{"compound": "Hf3Zr3IrAl2", "space_group": "P-62m, no. 189", "method": "PBEsol", "mean linear thermal expansion at 300 K in the full quasi-harmonic approximation by PBEsol [10⁻⁶/K]": 8.7, "share of the other modes' expansion at 300 K that stiffening modes cancel, by PBEsol [%]": 0.0, "absolute value of the change of pressure for each kelvin at fixed volume and 300 K by PBEsol [MPa/K]": 2.97}
{"compound": "LiAlF4", "space_group": "P3_121, no. 152", "method": "r2SCAN, of the electrons alone, at long wavelengths", "birefringence": 0.003, "refractive index": 1.308}
{"compound": "Li4ScSeBr5", "space_group": "C2/m, no. 12", "method": "r2SCAN", "electronic permittivity": 3.99, "lowest optical vibration [cm⁻¹]": 61, "highest vibration at Γ, with the longitudinal shift [cm⁻¹]": 339, "largest principal refractive index": 2.14, "largest principal Born charge of Sc [e]": 5.71}
{"compound": "B2 MgAg", "method": "r2SCAN", "plasma energy in r2SCAN [eV]": 8.62, "resistivity at 300 K of a square wire 8 nm wide in r2SCAN [μΩ cm]": 12.8, "phonon-limited resistivity at 77 K by Ziman's formula [μΩ cm]": 0.72, "rise of the phonon-limited resistivity with temperature at 300 K in r2SCAN [% per K]": 0.35, "Drude lifetime of the electrons at 300 K in r2SCAN [fs]": 17.6, "ratio of the highest to the lowest resistivity by direction in r2SCAN": 1}
{"compound": "RuP3", "space_group": "Pnma", "method": "r2SCAN, from the Fermi surface", "mean plasma frequency [eV]": 2.19}
{"compound": "AcBiBr6", "space_group": "P-6, no. 174", "method": "r2SCAN+rVV10", "formation energy [eV per atom]": -1.56}
{"compound": "Sn3(PO4)F3", "space_group": "R3, no. 146", "method": "r2SCAN", "electronic permittivity": 3.37, "lowest optical vibration at Γ [cm⁻¹]": 61, "highest vibration at Γ, with the longitudinal shift [cm⁻¹]": 1086, "mean frequency of the polar vibrations [cm⁻¹]": 83}
{"compound": "Ba5O4(O2)", "space_group": "I4mm, no. 107", "method": "HSE06", "computed band gap [eV]": 3.27}
{"compound": "Sr6HgRe12O48", "space_group": "P422", "system": "gap: HSE06, wavelength: 420, thickness: 500", "method": "r2SCAN with independent particles and HSE06's gap, at 420 nm", "refractive index at 420 nm, if that lies below the direct gap": 1.93, "birefringence at 420 nm, if that lies below the direct gap": 0.003}
{"compound": "LiRhBeAl", "space_group": "F-43m, no. 216", "method": "PBEsol", "logarithmic mean energy of the phonons that couple [meV]": 19.1, "London penetration depth without defects [nm]": 32, "coherence length without defects [nm]": 599, "spread of the superconducting gap over the Fermi surface [%]": 30, "product of λ and the phonons' mean square energy [meV²]": 398}
{"compound": "LiRh6B4", "space_group": "P-6m2, no. 187", "method": "r2SCAN", "volume [Å³ per atom]": 11.2}
{"compound": "Zr4PSCl4", "space_group": "P-3m1, no. 164", "method": "r2SCAN", "spin polarisation of the current, negative for the minority spin [%]": 0.0, "highest plasma frequency of any direction [eV]": 5.49, "resistivity times mean free path [10⁻¹⁶ Ω m²]": 19.8, "resistivity times mean free path, along the best axis [10⁻¹⁶ Ω m²]": 13.2, "root-mean-square Fermi velocity [10⁵ m/s]": 7.85}
{"compound": "Cs2Mo3O10", "space_group": "C2/c", "method": "r2SCAN", "remark": "without LO-TO splitting", "highest zone-center phonon frequency [cm⁻¹]": 982}
{"compound": "BaSbS3", "space_group": "P21/c", "method": "r2SCAN", "formation energy [eV per atom]": -1.11}
{"compound": "NbVO2(PO4)2", "space_group": "P4/n, no. 85", "method": "r2SCAN+rVV10", "volume [Å³ per atom]": 11.3}
{"compound": "TiSiS", "space_group": "P4/nmm, no. 129", "method": "r2SCAN", "phonon-limited resistivity at 300 K along the best direction in r2SCAN [μΩ cm]": 21.32, "ratio of the highest to the lowest resistivity by direction in r2SCAN": 6.6, "phonon-limited resistivity at 77 K by Ziman's formula in r2SCAN [μΩ cm]": 1.83, "rise of the phonon-limited resistivity with temperature at 300 K in r2SCAN [% per K]": 0.42, "Drude lifetime of the electrons at 300 K [fs]": 31.7, "plasma energy in r2SCAN [eV]": 2.28}
{"compound": "Ho3SbO3", "space_group": "C2/m, no. 12", "system": "pH: 7", "method": "a Pourbaix diagram (r2SCAN, with tabulated energies of ions and oxides)", "driving force to decompose in water at pH 7 and 1.23 V [eV per atom]": 1.89, "share of its atoms other than O and H that dissolve or leave as gas at pH 7 and 1.23 V [%]": 50, "volume of the solids with oxygen that it turns into at pH 7 and 1.23 V, over its own": 0.6}
{"compound": "YMg3Bi3", "space_group": "R3m, no. 160", "method": "r2SCAN", "net magnetic moment [μB per atom]": 0.00}
{"compound": "PaRuB2", "space_group": "Pnma", "method": "r2SCAN", "root-mean-square Fermi velocity [10⁵ m/s]": 2.16}
{"compound": "Ba2SrF6", "space_group": "Immm", "method": "HSE06, of the electrons alone, at long wavelengths", "birefringence": 0.001, "refractive index": 1.473}
{"compound": "NaPdSn", "space_group": "Pnma, no. 62", "method": "r2SCAN", "energy above competing phases [meV/atom]": -20, "cohesive energy [eV/atom]": 3.25, "states at Fermi level [per eV per atom]": 0.31}
{"compound": "MgIn2Te4", "space_group": "I-4, no. 82", "method": "r2SCAN+rVV10", "remark": "without LO-TO splitting", "highest zone-center phonon frequency [cm⁻¹]": 262}
{"compound": "Si2H2Te", "space_group": "Cmcm", "method": "r2SCAN+rVV10", "density [g/cm³]": 2.97, "energy above competing phases [meV/atom]": 78, "cohesive energy [eV/atom]": 3.31}
{"compound": "PbI2", "space_group": "Pnma, no. 62", "method": "HSE06", "computed least direct gap [eV]": 3.12, "lab value": "PbI2 (P-3m1): band gap 2.55 eV (a direct gap, at about 4 K, from the exciton series)"}